Formula & Space group & Case & Theory & Remark & Elastic Debye temperature [K] & experiment \\
\hline
CsAlS$_2$ (cesium aluminum sulfide) & C2/c & using the CsAlSe$_2$ cell parameters & r²SCAN & - & 154.9 & - \\
MoP (molybdenum monophosphide) & P6$_3$/mmc & - & r²SCAN & - & 620.9 & MoP (hexagonal WC-type, P-6m2): Debye temperature 573 K (single crystal, calorimetric, specific heat) \\
Zr$_2$FeSi$_2$ (zirconium iron silicide) & C2/m & - & GGA-PBEsol & - & 543.2 & - \\
FeB-type hafnium monosilicide & - & - & r²SCAN & - & 409.3 & - \\
Na$_2$LaBiSe$_4$ (sodium lanthanum bismuth selenide) & P2/m & - & GGA-PBEsol & - & 217.2 & - \\
Lu2InGaC2O2 & P3m1 & - & r²SCAN & - & 432.8 & - \\
beryllium mercury zinc telluride (BeHgZn2Te4) & R3m, #160 & - & GGA-PBEsol & - & 205.2 & - \\
InGa$_5$P$_6$ (indium gallium phosphide) & Pmm2 & - & GFN1-xTB (tight binding) & - & 358.7 & - \\
WCu3 & Immm & - & r²SCAN & - & 277.7 & - \\
Os$_9$O$_{10}$ (osmium oxide) & P$\bar{1}$ & - & GGA-PBEsol & - & 333.1 & - \\
RbMgAs & P4/nmm & - & r²SCAN & - & 239.6 & - \\
Zr-Pd compound ZrPd & P4/nmm & - & HSE & - & 309.5 & - \\
Mn-Pb compound Mn$_3$Pb & Pm$\bar{3}$m & - & GGA-PBEsol & not the ground state & 279.4 & - \\
Ca-Ga compound CaGa & Pnma & - & r²SCAN & - & 315.2 & - \\
BaZrN$_2$ (barium zirconium nitride) & I$\bar{4}$2d & - & r²SCAN & - & 290.5 & - \\
MgNa$_2$SnSe$_4$ (magnesium sodium tin selenide) & I$\bar{4}$ & - & HSE & doubtful: it relaxed to a cell whose proportions differ from the given one's by over 8% & 165.1 & - \\
Ca$_3$CoO (calcium cobalt oxide) & Pm$\bar{3}$m & - & r²SCAN & doubtful & 386.1 & - \\
Zn2P2O7 & P21/c & - & MACE-MPA-0 (machine-learned potential) & - & 493.4 & - \\
Cd-Pt-Al compound CdPt$_2$Al & P4/mmm & using the MgPt$_2$Al cell parameters & r²SCAN & - & 277.8 & - \\
Sc-Ta compound ScTa$_5$ & C2/m & - & r²SCAN & - & 254.8 & - \\
IrSbTe & P21/c & - & GGA-PBEsol & - & 304.5 & - \\
Mn$_4$AuC$_2$As & P$\bar{6}$m2 & - & r²SCAN & - & 414.8 & - \\
Mo-Pt compound MoPt$_3$ & Pmmn & - & HSE & - & 326.3 & - \\
Ca10N4SeS3 & P1 & - & HSE & - & 418.0 & - \\
CaNiGe$_2$ (calcium nickel germanide) & Cmcm & - & r²SCAN & - & 349.0 & - \\
Li$_4$TiS$_4$ (lithium titanium sulfide) & I$\bar{4}$2m & - & GGA-PBEsol & - & 328.4 & - \\
La-Hf-Sn compound La$_2$HfSn$_2$ & Immm & - & HSE & - & 250.3 & - \\
Zr4PbSiN2 & P2/m & - & HSE & - & 395.4 & - \\
RaMgSbH & P3m1 & using the RaMgAsH cell parameters & GGA-PBEsol & - & 248.4 & - \\
Mn-Fe-Co-Ga compound MnFeCo$_4$Ga$_2$ & R$\bar{3}$m & ordering with R$\bar{3}$m symmetry, 50% of pairs unlike & MACE-MPA-0 (machine-learned potential) & - & 471.7 & - \\
In$_5$GaP$_5$Sb & Pmm2 & - & MACE-MPA-0 (machine-learned potential) & - & 256.6 & - \\
TiRu2Ni & P4/mmm & - & BEEF-vdW & - & 452.5 & - \\